First-principles data

With rev-vdW-DF2, we obtain for PtMoS4 in P-6m2 a theoretical band gap of 0.0 eV. Calculations on Sr2MgWO6 in I4/m (+2% biaxial strain in the (001) plane, other dimensions held) with PBE yield a mean distance to the nearest neighbour of 2.100 Å, a shortest distance from W to its first shell of neighbours of 1.938 Å and a longest distance from W to its first shell of neighbours of 1.949 Å. Calculations on GaAl6N7 in R3m ((0001) in-plane biaxial strain of +1%, no out-of-plane cell relaxation) with PBEsol yield a mean distance to the nearest neighbour of 1.905 Å, a shortest distance from N to its first shell of neighbours of 1.893 Å and a longest distance from N to its first shell of neighbours of 1.962 Å. When GaN (F-43m) is measured, the highest zone-centre phonon is 552 cm⁻¹. With LDA, we obtain for zinc-blende GaN in F-43m (remark: without LO-TO splitting) a highest zone-center phonon frequency of 552 cm⁻¹. Calculations on forsterite (Mg2SiO4) in Pnma (under 5 GPa) with r2SCAN yield a longest distance from Mg to its first shell of neighbours of 2.171 Å and a change in volume of -3.437 %. Calculations on ScAl2BN4 in Pm with HSE06 yield a theoretical band gap of 4.5 eV. With r2SCAN, we obtain for ordered FeSe0.5Te0.5 in C222 a net magnetic moment of 0.0 μB per atom. Calculations on Zr4PtZn in C2/m (+1% biaxial strain in the (001) plane) with PBEsol yield a longest distance from Zn to its first shell of neighbours of 2.894 Å and a strain normal to the (001) plane of -0.900 %. Calculations on Mg3Sc in Pm-3m with CHGNet 0.3.0 (machine-learned potential) yield a bulk modulus of 47 GPa. With PET-MAD-S 1.6 (machine-learned potential), we obtain for Ti3Nb3Al2C4 in P3m1 an elastic constant C44 of 152.6 GPa. With PBE0@PBE, we obtain for a sheet of CdI2 an ionization potential of 7.4 eV. Calculations on a freestanding sheet of BiSnSbS4 with HSEsol yield a theoretical band gap of 1.0 eV. With PBE, we obtain for ordered Mg0.5Zn0.5Se in R-3m (uniaxial strain ∥ [0001]: -2%) a mean transverse strain of 0.488 %. Calculations on LaPt2GeSn in Pmm2 (uniaxial strain ∥ [001]: +3%, transverse dimensions constant) with PBEsol yield a density of states within about 0.2 eV of the Fermi level of 0.602 states/eV per atom. With vdW-DF2, we obtain for SiAl2 in P-3m1 (remark: doubtful: the k-mesh, or the interpolation on it, may be too coarse) a density of states within about 0.2 eV of the Fermi level of 0.403 states/eV per atom. With PBE+U, we obtain for Mn2V2Ta2O9 in P-3c1 a formation energy of -2.7 eV per atom. Calculations on CaYMn2O6 in Pmn2_1 with PBE+U yield a lattice constant a of 7.540 Å, a lattice constant b of 5.557 Å and a lattice constant c of 5.348 Å. Calculations on Ni2Ge in P63/mmc with PET-OMat-S (machine-learned potential) yield a volume of 12 Å³ per atom. Calculations on PdNi6AgIn4 in Pmm2 ((001) in-plane biaxial strain of +2.25%, no out-of-plane cell relaxation) with PBE yield a mean distance to the nearest neighbour of 2.596 Å, a shortest distance from In to its first shell of neighbours of 2.601 Å and a longest distance from In to its first shell of neighbours of 3.093 Å. With rev-vdW-DF2, we obtain for W4S3Se5 in P3m1 (+2.25% uniaxial strain along [0001]) a hole mass (harmonic mean over directions) of 0.986 m_e, an energy relative to the unstrained cell of 1.157 meV/atom and a uniaxial stress, positive in tension of 0.912 GPa. Calculations on WVSe2Te2 in P3m1 with LDA (remark: doubtful: it includes the strain energy of another functional's geometry) yield a formation energy of -0.4 eV per atom. With PET-OMAD-S (machine-learned potential), we obtain for In3Ga2ScN6 in P3m1 a lowest optical phonon at the zone centre (negative if imaginary) of 46.63 cm⁻¹. With PBEsol, we obtain for ZrCd2 in I4/mmm ((001) in-plane biaxial strain of +3%, no out-of-plane cell relaxation) a density of states within about 0.2 eV of the Fermi level of 0.690 states/eV per atom, a mean Fermi velocity of 4.993 10⁵ m/s and a mean in-plane stress, positive in tension of 5.064 GPa. Calculations on Nb3WO8 in C2/m (-1.5% uniaxial strain along [010]) with PBEsol yield an energy relative to the unstrained cell of 2.520 meV/atom and a uniaxial stress, positive in tension of -4.795 GPa.